compound	space group	method	remark	volume per atom [Å³ per atom]	measured
ordered InSb$_{0.75}$As$_{0.25}$	P$\bar{4}$3m	PBE+D3(BJ)	-	34	-
NbTa$_{2}$Si$_{9}$C$_{12}$	P31m	DFT (PBE)	-	12	-
Ni$_{5}$Pd$_{2}$CoSi$_{8}$	Pm	GFN1-xTB (tight binding)	doubtful: it relaxed to a cell whose proportions differ from the given one's by over 8%	14	-
Nb$_{3}$Se$_{2}$S$_{4}$	P1	PBE+D3(BJ)	-	19	-
AlAs	-	PET-MAD-S 1.6+D3(BJ) (machine-learned potential)	-	23	volume = 22.67 Å³/atom (diffraction)
Pb$_{4}$Pt	Ccce	EAM (force field)	doubtful: it relaxed to a cell whose proportions differ from the given one's by over 8%	29	Pb4Pt (P4/nbm): volume = 26.55 Å³/atom (diffraction)
SnGe	I-4m2	MACE-MPA-0 (machine-learned potential)	-	24	-
TlSbPBr	R3m	DFT (PBE)	-	31	-
ScInN2	C2/m	DFT (PBEsol)	-	12	-
AlGa$_{3}$In$_{2}$As$_{6}$	Cm	r2SCAN meta-GGA	-	25	-
ordered Zn$_{0.75}$Cd$_{0.25}$Ge$_{0.5}$Si$_{0.5}$O$_{3}$	P1	r2SCAN meta-GGA	-	9	-
In2Ga2ScAlN6	P1	PET-OMat-S+D3(BJ) (machine-learned potential)	-	13	-